With PET-OMat-S (machine-learned potential), we obtain for ilmenite FeO3Ti an average volume per atom of 10.9 Å^3/atom. As measured, it has a volume of 10.53 Å³/atom (diffraction).

With PET-OMAD-S+D3(BJ) (machine-learned potential), we obtain for AsScSeTe2 (R3m, No. 160) an average volume per atom of 24.2 Å^3/atom.

With PBE+D3(BJ), we obtain for MoSTe (R3m) an average volume per atom of 20.1 Å^3/atom.

With MACE-MPA-0 (machine-learned potential), we obtain for OsSbTi (P31m, No. 157) an average volume per atom of 18.2 Å^3/atom.